Computed values

C2 Ge1 Si3 [P3m1] was studied in rev-vdW-DF2, where its volume equals 14 A^3/atom.
Ge3 Sn5 [Cm] (+1% uniaxial strain along [010]) was studied in r2SCAN meta-GGA, where its volume equals 31 A^3/atom.
Hg1 Mo1 Ta2 [Fm-3m] (at 12 GPa) was studied in DFT (PBE), where its volume equals 17 A^3/atom.
Within DFT (PBEsol), tetrataenite (NiFe) (-1.6% uniaxial strain along [001]) is found to have a volume of 11 A^3/atom. In experiments on unstrained NiFe (P4/mmm), the volume is 11.49 Å³/atom (diffraction).
N3 Nb2 Zr1 [P-62m] was studied in PET-OMAD-S (machine-learned potential), where its volume equals 11 A^3/atom.
Within GFN1-xTB (tight binding), Mo3 S8 W1 [Pmm2] (remark: doubtful: it relaxed to a cell whose proportions differ from the given one's by over 8%) is found to have a volume of 18 A^3/atom.
Within DFT (PBEsol), Mo1 O5 P1 [P4/n] is found to have a volume of 12 A^3/atom. Measurements on Mo1 O5 P1 (Cc) find a volume of 12.23 Å³/atom (300 K, diffraction).
Within DFT (PBEsol), Ge3 N8 Si3 [P-6] (-2% biaxial strain in the (0001) plane) is found to have a volume of 11 A^3/atom.